Computed values

Formula; Symmetry; Case; Method; Remark; Result; experiment
NaCaHSiO4; No. 4; neutral interstitial sodium (Na_i), supercell of 32 atoms; GGA-PBE; -; "calculated widest band gap in the vicinity of the Fermi level 4.458 eV; calculated energy gap between occupied and unoccupied states 0.000 eV"; -
indium gallium phosphide (InGa5P6); No. 156; -; r²SCAN; -; "calculated widest band gap in the vicinity of the Fermi level 1.273 eV; calculated energy gap between occupied and unoccupied states 1.273 eV"; -
Sc2AlN3; P-3m1; neutral Al-on-Sc antisite, 24-atom cell; HSE; -; "calculated widest band gap in the vicinity of the Fermi level 1.730 eV; calculated energy gap between occupied and unoccupied states 1.730 eV"; -
HfZrSi2O8; I-4m2; -; GGA-PBE; -; "calculated widest band gap in the vicinity of the Fermi level 4.695 eV; calculated energy gap between occupied and unoccupied states 4.695 eV"; -
ordered MoS0.5Se1.5; No. 156; -; HSE; -; "calculated widest band gap in the vicinity of the Fermi level 1.264 eV; calculated energy gap between occupied and unoccupied states 1.264 eV"; -
NaBaSrO6Cl; F-43m; -; GGA-PBEsol; -; calculated widest band gap in the vicinity of the Fermi level 1.909 eV; -
Rb2PtI6; Fm-3m; neutral O interstitial, 36-atom cell; HSE; -; "calculated widest band gap in the vicinity of the Fermi level 0.314 eV; calculated energy gap between occupied and unoccupied states 0.314 eV; net spin magnetic moment per cell 2.001 Bohr magnetons; max. atomic spin moment m_s 1.324 Bohr magnetons"; undoped Rb2PtI6 (Fm-3m): band gap = 1.33 eV (powder)
Y2LuScO6; P3m1; -; rVV10; -; "calculated widest band gap in the vicinity of the Fermi level 3.590 eV; calculated energy gap between occupied and unoccupied states 3.590 eV"; -
sodium gold sulfide (Na3AuS2); No. 167; arsenic on the sulfur site (As_S), 25% As doping; PBE+D3(BJ); -; "calculated widest band gap in the vicinity of the Fermi level 1.677 eV; calculated energy gap between occupied and unoccupied states 0.000 eV"; -
TlGaSSe; No. 156; neutral vacancy on the selenium sublattice (V_Se) (next to 3 Tl), supercell of 32 atoms; r2SCAN+D3(BJ); -; "calculated widest band gap in the vicinity of the Fermi level 0.374 eV; calculated energy gap between occupied and unoccupied states 0.374 eV"; -
LuScSi2O7; No. 5; -; HSE; -; "calculated widest band gap in the vicinity of the Fermi level 6.754 eV; calculated energy gap between occupied and unoccupied states 6.754 eV"; -
scandium indium gallium nitride (Sc3InGa2N6); No. 8; neutral indium-on-scandium antisite defect (In_Sc) (site 2 of 3), supercell of 24 atoms; r2SCAN+SOC; -; "calculated widest band gap in the vicinity of the Fermi level 2.250 eV; calculated energy gap between occupied and unoccupied states 2.250 eV"; -
ordered Ge0.9Si0.1; No. 8; gallium on the germanium site (Ga_Ge) (site 3 of 9), 1-in-27 replacement; revPBE; -; "calculated widest band gap in the vicinity of the Fermi level 0.246 eV; calculated energy gap between occupied and unoccupied states 0.000 eV"; -
SnGeSiN4; No. 6; vanadium on the tin site (site 1 of 2), 1-in-4 replacement; HSEsol; doubtful; calculated widest band gap in the vicinity of the Fermi level 2.087 eV; -
demicheleite-(Cl) (BiSCl); -; -; HSE06@PBE; -; "calculated widest band gap in the vicinity of the Fermi level 2.414 eV; calculated energy gap between occupied and unoccupied states 2.414 eV"; band gap = 1.89 eV (SbSI type)
WMo3S5Se3; No. 6; -; r2SCAN+D3(BJ); -; "calculated widest band gap in the vicinity of the Fermi level 0.970 eV; calculated energy gap between occupied and unoccupied states 0.970 eV"; -
SnSiC2; P3m1; Sb substituting for Si (site 1 of 2), 1 in 8; PBE+D3(BJ); -; "calculated widest band gap in the vicinity of the Fermi level 0.552 eV; calculated energy gap between occupied and unoccupied states 0.000 eV"; -
scandium aluminum oxide (ScAlO3); No. 161; -; GGA-PBEsol; -; "calculated widest band gap in the vicinity of the Fermi level 4.778 eV; calculated energy gap between occupied and unoccupied states 4.778 eV"; -
strontium lead titanium oxide (SrPbTi2O6); No. 107; hafnium on the titanium site (Hf_Ti), 1-in-6 replacement; HSE; -; "calculated widest band gap in the vicinity of the Fermi level 3.254 eV; calculated energy gap between occupied and unoccupied states 3.254 eV"; Pb0.5Sr0.5TiO3 (alloy): optical gap = 3.55 eV (film)
Ti3GeO8; No. 8; -; r²SCAN; -; "calculated widest band gap in the vicinity of the Fermi level 2.803 eV; calculated energy gap between occupied and unoccupied states 2.803 eV"; -
macedonite (PbTiO3); -; -; HSEsol; -; "calculated widest band gap in the vicinity of the Fermi level 2.844 eV; calculated energy gap between occupied and unoccupied states 2.844 eV"; -
RbO3Cl; R3m; neutral Cl vacancy, 35-atom cell; PBE0@PBE; doubtful; calculated widest band gap in the vicinity of the Fermi level 4.122 eV; -
tantalum oxide (Ta2O5); No. 65; titanium on the tantalum site (Ti_Ta), 1-in-8 replacement; PBE+U; -; "calculated widest band gap in the vicinity of the Fermi level 2.199 eV; calculated energy gap between occupied and unoccupied states 0.000 eV"; undoped Ta2O5 (Amm2): band gap = 4.0 eV (powder, diffuse reflectance)
Cd3S2Se; No. 44; -; HSE06@PBE; -; "calculated widest band gap in the vicinity of the Fermi level 1.754 eV; calculated energy gap between occupied and unoccupied states 1.754 eV"; -